DFT results

hybrid DFT (HSE06) gives Mo₅SrO₈ (P2₁/c) a computed minimum direct band gap of 0.68 eV.

hybrid DFT (HSE06) gives WTa₂EuS₆ (Amm2) a computed minimum direct band gap of 0.26 eV.

hybrid DFT (HSE06) gives zirconium titanate (P2/c) a computed minimum direct band gap of 4.43 eV. In the lab, ZrTiO4 (alloy, Pbcn) shows a band gap of 3.65 eV (diffuse reflectance at room temperature).

HSE06+D3 gives AgZnAuSiTe4 (I-4) a computed minimum direct band gap of 1.18 eV, a ρ_calc of 6.72 g/cm³ and a formation energy ΔEcp relative to the most competing phases of 33 meV/atom.

hybrid DFT (HSE06) predicts that Os₂GeP₂S (Pm) has a computed minimum direct band gap of 1.73 eV, a ρ_calc of 10.01 g/cm³ and a formation energy ΔEcp relative to the most competing phases of 46 meV/atom.

DFT (r2SCAN) predicts that Ta₂AgKO₆ (R32) has a computed minimum direct band gap of 2.59 eV.

hybrid DFT (HSE06) predicts that Sn₂CaBaTe₂O₁₂ (P312) has a computed minimum direct band gap of 4.68 eV.

hybrid DFT (HSE06) predicts that Ag3SnGe3SiP6 (Fmm2) has a computed minimum direct band gap of 0.72 eV.

hybrid DFT (HSE06) gives CO2 (R-3m) a computed minimum direct band gap of 9.10 eV.

HSE06+D3 predicts that PtAg₂O₂ (Immm) has a computed minimum direct band gap of 2.17 eV, a ρ_calc of 10.91 g/cm³ and a formation energy ΔEcp relative to the most competing phases of 134 meV/atom.

r2SCAN0 gives Y2Zr2O7 (Fd-3m) a computed minimum direct band gap of 5.64 eV, a ρ_calc of 5.50 g/cm³ and a formation energy ΔEcp relative to the most competing phases of 52 meV/atom.

hybrid DFT (HSE06) gives Ga₂Mg₂BaN₄ (Cm) a computed minimum direct band gap of 3.19 eV, a ρ_calc of 5.29 g/cm³ and a formation energy ΔEcp relative to the most competing phases of -20 meV/atom.